DFT results

revPBE+D3 gives rock-salt YbS (Fm-3m) a computed band gap of 0.0 eV. As measured, YbS (Fm-3m) has a band gap of 1.0 eV (approximate).
DD-RSH-CAM with spin-orbit coupling predicts that half-Heusler LiCdP (on the r2SCAN structure) has a computed band gap of 1.5 eV. When it is measured, the band gap is 1.3 eV (half-Heusler).
HSE06 predicts that antifluorite Li₂O has a computed band gap of 6.6 eV. As measured, Li2O (Fm-3m) has a band gap of 8.0 eV (single crystal).
G0W0@r²SCAN predicts that hexagonal InGaO₃ (#194) (on the r2SCAN structure) has a computed band gap of 3.6 eV. In the lab, InGaO3 (β-Ga2O3 type, C2/m) shows a band gap of 3.3 eV (approximate).
TASK gives zinc-blende InSb (F-43m) (on the r2SCAN+rVV10 structure) a computed band gap of 0.4 eV. Measurements on it find a band gap of 0.17 eV (zincblende, 300 K).
PBEsol with ACBN0's U's gives Na2CdGe2Se6 (Cc) (on the r2SCAN+rVV10 structure) a computed band gap of 2.2 eV.
HSE06 predicts that CdMoTeO6 (P-421m) has a computed band gap of 4.5 eV. Experimentally, it has a band gap of 3.59 eV (tetragonal).
QSGW predicts that chalcopyrite CdSiAs2 (I-42d) (on the r2SCAN structure) has a computed band gap of 1.7 eV. Experimentally, it has a band gap of 1.55 eV (chalcopyrite, 298 K, direct).
rev-vdW-DF2 gives KFeO₂ (#61) a computed band gap of 1.6 eV.
HSE06 gives In₂BP₃O₁₂ (#176) (on the r2SCAN structure) a computed band gap of 6.0 eV.
LDA gives Pb₇Bi₄Se₁₃ (#12) a computed band gap of 0.3 eV. Experimentally, it has a band gap of 0.29 eV (monoclinic).
r²SCANh gives GdScO₃ (#62) a computed band gap of 5.8 eV.
PBE0 predicts that ThOTe (#129) (on the r2SCAN structure) (remark: it relaxed far from the starting structure) has a computed band gap of 2.1 eV. When it is measured, the optical gap is 1.45 eV (at an unstated temperature, by optical absorption, on a single crystal).
LC-ωPBE predicts that RbPb2Cl5 (P21/c) (on the r2SCAN+rVV10 structure) has a computed band gap of 9.4 eV. In experiments on it, the band gap is 4.83 eV (monoclinic).
PBEsol with ACBN0's U's predicts that LiCu3TiS4 (P-43m) (on the r2SCAN structure) has a computed band gap of 1.9 eV. In the lab, LiCu3TiS4 (P-43m) shows a band gap of 2.23 eV (powder, diffuse reflectance).
G0W0@HSE06 predicts that Tl3PS4 (Pnma) (on the r2SCAN+rVV10 structure) has a computed band gap of 3.2 eV. When it is measured, the band gap is 2.0 eV (from S K emission and absorption edges, error 0.2 eV, X-ray emission and absorption).
G0W0@r²SCAN with spin-orbit coupling predicts that NiPS₃ (#12) (on the r2SCAN+rVV10 structure) has a computed band gap of 2.3 eV. In experiments on it, the optical gap is 1.6 eV (monoclinic).
vdW-DF-cx predicts that Cs₂Ag₂TiS₄ (#132) has a computed band gap of 1.5 eV. Measurements on it find an optical gap of 2.44 eV (at an unstated temperature, from optical measurements).
r²SCAN0 gives Pr₂Te₄O₁₁ (#15) (remark: 4f levels left out) a computed band gap of 5.8 eV.
r²SCANh predicts that orthorhombic perovskite AgNbO₃ (#57) (on the r2SCAN structure) has a computed band gap of 2.9 eV. Experiment gives it an optical gap of 2.8 eV (roughly, at an unstated temperature, by optical absorption, on a polycrystal).
HSE06 predicts that chalcopyrite ZnGeAs₂ (on the r2SCAN structure) has a computed band gap of 1.0 eV. In the lab, it shows a band gap of 1.15 eV (chalcopyrite, 300 K).
an optimally tuned hybrid with spin-orbit coupling gives ZrNiSn half-Heusler (on the r2SCAN structure) a computed band gap of 0.6 eV. Measurements on it find a band gap of 0.5 eV (half-Heusler, single crystal, angle-resolved photoemission spectroscopy).
BEEF-vdW predicts that Tl₃AsSe₃ (#160) has a computed band gap of 1.1 eV. Experimentally, it has a band gap of 1.3 eV.
B3LYP predicts that Pd(IO₃)₂ (#61) (on the r2SCAN+rVV10 structure) has a computed band gap of 3.1 eV.